DFT results

At the GGA-PBEsol level, rhombohedral CoPt₂NiSi₂ [No. 160] shows a cell volume per atom of 13.4 Å³/atom.
At the HISS level, Mo3Cr [Immm] shows a cell volume per atom of 14.4 Å³/atom.
According to PET-MAD-S 1.6 (machine-learned potential), orthorhombic Sc₂HfO₅ [No. 63] has a cell volume per atom of 13.4 Å³/atom.
At the MACE-MPA-0 (machine-learned potential) level, orthorhombic Cu₂In [No. 63] shows a cell volume per atom of 15.5 Å³/atom.
Experimentally, unstrained CdSe (P63mc) has a volume of 28.05 Å³/atom (diffraction). At the GGA-PBEsol level, wurtzite CdSe [P63mc] (+1.5% uniaxial strain along [11-20]) shows a cell volume per atom of 28.2 Å³/atom.
According to HSE, rhombohedral Zr₃V₃N₄ [No. 155] has a cell volume per atom of 11.8 Å³/atom.
At the AM05 level, monoclinic CaH₄S₂Br₂ [No. 12] shows a cell volume per atom of 23.3 Å³/atom.
At the r²SCAN level, MnSi2 [P4/mmm] shows a cell volume per atom of 12.8 Å³/atom.
According to r²SCAN+SOC, tetragonal ordered Sn₀.₁₂₅Ge₀.₈₇₅ [No. 115] has a cell volume per atom of 24.3 Å³/atom.
At the OFR2 level, Ti2InN [R3m] shows a cell volume per atom of 14.1 Å³/atom.
At the r²SCAN level, Ru2CuAl3 [Cmmm] (at 5 GPa) shows a cell volume per atom of 12.8 Å³/atom.
At the SOGGA level, cubic In₃BN₄ [No. 215] shows a cell volume per atom of 12.3 Å³/atom.